RbO3Cl [R3m, rhombohedral], (11-20) surface, 9.1 Å slab by GGA-PBEsol -> conduction band minimum below the vacuum level 1.71 eV
NbTaHfC3 [Imm2, orthorhombic], (010) surface, 4.5 Å slab by GGA-PBEsol -> surface energy σ 2.02 J m-2
SnSi2Ge3 [Imm2, orthorhombic], (010) surface, film thickness: 6.1 Å, termination: H by r²SCAN -> valence band maximum below the vacuum level 4.38 eV
CoFe3B2 [Fmm2, orthorhombic], (110) surface, 7.2 Å slab by MACE-MPA-0 (machine-learned potential) -> surface energy σ 2.79 J m-2
ordered Ta0.5Nb0.5P [Imm2, orthorhombic] by HSE03 (remark: doubtful: the step to a band edge, which was taken from another method's bands, may not hold here) -> computed band-gap energy 0.00 eV
NiTiSi2 [Pmmn, orthorhombic], (001) surface, 14.5 Å slab by RPBE -> work function φ 3.23 eV
In2CO [R3m, rhombohedral], (11-20) surface, 9.2 Å slab by GGA-PBE (remark: doubtful) -> work function φ 4.64 eV
Zr4Se4TeS3, sheet by GGA-PBEsol (remark: doubtful) -> conduction band minimum below the vacuum level 5.25 eV
chalcopyrite magnesium silicon nitride by PBE0@PBE -> computed smallest direct gap 5.614 eV; vs expt.: MgSiN2 (Pna21): smallest direct gap 6.35 eV (film, optical transmittance)
WMo [P4/mmm], (110) surface, 4.5 Å film by EAM (force field) -> surface energy σ 2.35 J m-2
hexagonal tantalum disilicide, (0001) surface, 6.5 Å slab by DFT-LDA -> mean nearest-neighbour distance 2.573 Å, film thickness measured between the outermost atomic centers 4.488 Å, smallest interatomic separation 2.522 Å
WCoP [Pnma, orthorhombic], (010) surface, 5.6 Å slab by GGA-PBEsol -> work function φ 4.95 eV